Ga4Al3N4P3 (Cm), C substituting for N (site 4 of 4), 12.5% C by r2SCAN+rVV10 => computed largest Eg near the Fermi energy 0.381 eV, computed HOMO-LUMO gap 0.000 eV
AlB3N4, sheet by RPBE (remark: doubtful: it includes the strain energy of another functional's geometry) => alloy formation energy referenced to the corresponding BN and AlN sheets 276.8 meV/atom
hafnium titanate (Pmc2₁, orthorhombic), point defect Nb_Ti, 1 out of 4 by PBE0 => computed HOMO-LUMO gap 0.000 eV
Mg₃ZnO₄ (Pm3̄m, cubic), neutral point defect V_Mg, 32 atoms/cell by mBJ (remark: doubtful) => net spin magnetic moment per cell 2 μB
molybdenum diselenide, point defect P_Se in a sheet, with 12.5% phosphorus by r²SCAN => highest spin moment of any atom 0.232 μB
zincospiroffite (Zn₂Te₃O₈) by GGA-PBEsol => computed minimum direct band gap 3.233 eV
(101̄0) NiAs-type chromium monotelluride surface, 3.6 Å slab by GGA-PBE => electronic DOS in a window of about ±0.2 eV centered on the Fermi energy 0.354 states/eV per atom, spin polarization around the Fermi energy 98.42 %, highest spin moment of any atom 3.483 μB
(100) protactinium diantimonide surface (P4/nmm, tetragonal), 4.3 Å slab by GGA-PBEsol => surface formation energy 1.09 J/m2
CeLaTeI₂ (R3m, rhombohedral), isolated sheet, number of layers: 1 by PBE+D3(BJ) => electronic DOS in a window of about ±0.2 eV centered on the Fermi energy 1.446 states/eV per atom, spin polarization around the Fermi energy 68.27 %, highest spin moment of any atom 1.066 μB
gahnite (zinc aluminate), neutral point defect Liᵢ, 28 atoms/cell by LDA => maximum displacement of a host atom from its unrelaxed position 0.299 Å
(100) TiMoC surface (I4̄m2, tetragonal), 6.3 Å slab by GGA-PBEsol => surface formation energy 2.39 J/m2
Sc₃BTl (Pm3̄m, cubic) by LDA (remark: doubtful: differences from other cells or methods may come from unequal k-meshes, smearings or other settings) => frequency of the highest optical mode at Γ in the computed cell 528.8 cm⁻¹
Al₂AsSb (P1, triclinic), point defect Se_As (site 3 of 3), 1 out of 6 by r²SCAN => computed largest Eg near the Fermi energy 0.545 eV, computed HOMO-LUMO gap 0.000 eV
BaCd₂Sb₂ (P3̄m1, trigonal) by GGA-PBE (remark: doubtful) => electronic DOS in a window of about ±0.2 eV centered on the Fermi energy 0.045 states/eV per atom
(112̄0) scandium aluminate surface (R3̄, rhombohedral), 10.0 Å slab by r²SCAN => conduction band minimum below the vacuum level 2.54 eV
ZrTaNb₂N₄ (P3m1, trigonal), point defect Sb_Nb (site 1 of 2), -2.4% biaxial strain in the (0001) plane, 1/8 doping by LAK => electronic DOS in a window of about ±0.4 eV centered on the Fermi energy 0.250 states/eV per atom
(112̄0) InGa₂AlSb₄ surface (R3m, rhombohedral), 6.6 Å slab by r2SCAN+rVV10 => conduction band minimum below the vacuum level 4.64 eV
IrTe2 (P-3m1), sheet, 3 layers by GGA-PBE => vacuum work function 4.77 eV [experiment: IrTe2 (P-3m1): work function 5.3 eV (single crystal, (001) face, 298 K, photoemission secondary-electron edge)]
magnesium dichloride (Pna2₁, orthorhombic) by r²SCAN => formation energy -2.05 eV/atom [experiment: MgCl2 (hexagonal, R-3m): formation enthalpy -641.3 kJ/mol (298 K)]
(001) molybdenum surface, 7.8 Å slab by r2SCAN+rVV10 (remark: doubtful: it includes the strain energy of another functional's geometry) => surface formation energy 3.96 J/m2 [experiment: Mo (Im-3m): mean surface energy 1.96 J/m² (solid-vapor, at the melting point)]
TiZrN₂ (P4/mmm, tetragonal) by GGA-PBEsol => electronic DOS in a window of about ±0.4 eV centered on the Fermi energy 0.420 states/eV per atom
Sc₂Se₂Te (R3m, rhombohedral), isolated sheet, 3 ML by rev-vdW-DF2 (remark: doubtful) => conduction band minimum below the vacuum level 5.42 eV
(112̄0) indium(III) nitride surface, 7.1 Å slab by GGA-PBE => computed minimum direct band gap 0.667 eV [experiment: bulk InN (wurtzite, P63mc): band gap 0.7 eV (298 K, approximate)]
AlPN₂, point defect Ge_Al in a sheet, with 12.5% germanium by GGA-PBE => vertical distance between the top and bottom atoms 3.622 Å, mean distance between the dopant and its 3 nearest neighbours 1.895 Å, areal strain based on area per atom 1.098 %
boron nitride, point defect Si_B in a sheet, 1 out of 16 by HSE06 (remark: doubtful) => conduction band minimum below the vacuum level 2.40 eV
HfZrN₂ (P4/mmm, tetragonal) by GGA-PBE (remark: doubtful: it includes the strain energy of another functional's geometry) => formation energy -1.79 eV/atom
(001) zirconium titanate surface (P2₁, monoclinic), 5.1 Å slab by MACE-MPA-0 (machine-learned potential) => surface formation energy 1.87 J/m2
(010) W₃Ge₂Si₄ surface (C2/m, monoclinic), 9.2 Å slab by GGA-PBE => electronic DOS in a window of about ±0.2 eV centered on the Fermi energy 0.509 states/eV per atom
(110) platinum surface, 5.6 Å slab by r²SCAN (remark: doubtful: it includes the strain energy of another functional's geometry) => surface formation energy 2.10 J/m2 [experiment: Pt (Fm-3m): mean surface energy 2.28 J/m² (at the melting point)]
(110) fcc lanthanum surface, 10.9 Å slab by SevenNet-0 (machine-learned potential) => surface formation energy 0.44 J/m2
(112̄0) LuThAl₆ surface (P6̄m2, hexagonal), 9.4 Å slab by r²SCAN => electronic DOS in a window of about ±0.2 eV centered on the Fermi energy 0.486 states/eV per atom
SnSiS2Se2 (Pm), neutral S vacancy (next to 1 Si and 2 Sn), 24-atom cell, from the pure elements by SevenNet-l3i5+D3(BJ) (machine-learned potential) => formation energy E_f 1.03 eV